Ga2GeTe(110) (I-42d) / r2SCAN+rVV10 / semilocal electron affinity 4.02 eV / semilocal ionisation energy 4.80 eV
eta2-CuAl (C2/m) / r2SCANh / density 5.50 g/cm³ / energy above competing phases -16 meV/atom; vs measured: density 5.31 g/cm³ (η)
Y2Pt3In5 (Cmc21) / DFT-r2SCAN / density 10.31 g/cm³ / energy above competing phases 17 meV/atom / cohesive energy 4.58 eV/atom / states at Fermi level 0.49 per eV per atom
Ca11Al14O32 (C2), yttrium-on-calcium substitution / the study of a defect in HSE06 (with r2SCAN's lattice and size correction) / defect's donor level by HSE06, below the conduction-band bottom 0.25 eV / defect's deepest level by HSE06, from the nearer band edge 0.25 eV
Zr10In3Bi3 (P-62m) / r2SCAN, for its lowest face / surface energy 1.30 J/m² / work function 3.44 eV
Sb2TeSe2 (R-3m) / DFT-HSE06 / calculated least direct gap 0.57 eV / calculated band gap with spin-orbit coupling 0.30 eV
PrRhSi2 (Cmcm) / DFT-r2SCAN / volume 19 Å³ per atom
MgB7 (Imma) / r2SCAN+rVV10 / volume 8 Å³ per atom; vs measured: volume 7.95 Å³/atom (293 K, diffraction)